Computed values

Experiment gives C4H5NO3 (P212121) at ambient pressure a volume of 9.60 Å³/atom (295 K, diffraction).
Task: estimate the SevenNet-0+D3(BJ) (machine-learned potential) result for C4H5NO3 in P212121 (at 3 GPa).
Answer: volume 7.9 Å3/atom

Task: estimate the DFT-LDA result for rhombohedral MnAl<sub>2</sub>PbO<sub>6</sub> in R3, no. 146 (remark: not the ground state).
Answer: magnetic moment per atom 0.30 μB/atom

Q: What does DFT (r2SCAN) give for Ti5In4 in I4/mmm (+6.75% shear strain between [100] and [001])?
A: The electronic density of states near the Fermi level (within about 0.2 eV) is 0.677 states/eV per atom, the ΔE vs. the undeformed cell is 20.36 meV per atom and the shearing stress (τ) is 4.954 GPa.

Q: What does rVV10 give for monoclinic C<sub>14</sub>H<sub>24</sub>N<sub>2</sub>NiO<sub>15</sub>P<sub>4</sub> in C2/c, no. 15?
A: The largest local magnetic moment (spin contribution) is 1.592 Bohr magnetons.

Task: estimate the TPSS result for trigonal Sr<sub>2</sub>SH<sub>2</sub> in P-3m1, no. 164.
Answer: harmonic average of the effective mass of holes over crystal directions 0.587 m₀

Q: What does HISS give for TlSe-type InGaSe<sub>2</sub> in I4/mcm, no. 140 (+2.4% axial strain in the [110] direction)?
A: The calculated energy band gap is 0.38 eV.

Q: What does DFT (r2SCAN) give for UNi2P2 in I4/mmm (+0.75% uniaxial strain along [110])?
A: The electronic density of states near the Fermi level (within about 0.2 eV) is 0.758 states/eV per atom, the spin polarization near E<sub>F</sub> is 42.29 % and the largest local magnetic moment (spin contribution) is 2.118 Bohr magnetons.

Q: What does PET-OMat-S (machine-learned potential) give for triclinic Cd<sub>2</sub>ZnC<sub>10</sub>N<sub>4</sub>O<sub>8</sub>H<sub>14</sub>Cl<sub>4</sub> in P-1, no. 2?
A: The lowest optical-branch frequency at the BZ center (negative for an imaginary mode) is 47.84 cm^-1.

Experiment gives Xe (solid, Fm-3m) a density of 3.56 g/cm³ (solid).
Q: What does HSE06+D3 give for cubic Xe in Im-3m, no. 229?
A: The crystal density is 2.994 g/cc, the mean NN distance is 4.557 angstrom, the lattice parameter a is 5.262 angstrom and the closest interatomic contact involving xenon is 4.557 angstrom.

Q: What does DFT-LDA give for RuW3Ni2Cu2Al8 in Fmmm?
A: The electronic density of states near the Fermi level (within about 0.4 eV) is 0.504 states/eV per atom.

Q: What does DFT (PBEsol) give for monoclinic Zr<sub>5</sub>VC<sub>6</sub> in C2/m, no. 12 (-2.25% biaxial strain parallel to (001))?
A: The electronic density of states near the Fermi level (within about 0.4 eV) is 0.276 states/eV per atom, the ΔE vs. the undeformed cell is 21.20 meV per atom and the average in-plane stress (σ<sub>xx</sub> + σ<sub>yy</sub>)/2 (tensile > 0) is -12.38 GPa.

Task: estimate the DFT-LDA result for Ir3Pt2Ni in C2/m.
Answer: volume 13.6 Å3/atom

Task: estimate the hybrid DFT (HSE06) result for Li2Nb2SeTe3 in P3m1 (at 4 GPa).
Answer: calculated minimum direct energy gap 1.230 eV

Measurements on La2CuO4 (Cmce) find a volume of 13.63 Å³/atom (diffraction).
Task: estimate the DFT (r2SCAN) result for orthorhombic La<sub>2</sub>CuO<sub>4</sub>.
Answer: volume 13.6 Å3/atom

Q: What does hybrid DFT (HSE06) give for TiPdGe in P-6m2?
A: The lowest optical-branch frequency at the BZ center (negative for an imaginary mode) is 92.19 cm^-1.

Task: estimate the MACE-MPA-0+D3(BJ) (machine-learned potential) result for triclinic AlAu<sub>3</sub>O<sub>6</sub> in P-1, no. 2.
Answer: volume 12.5 Å3/atom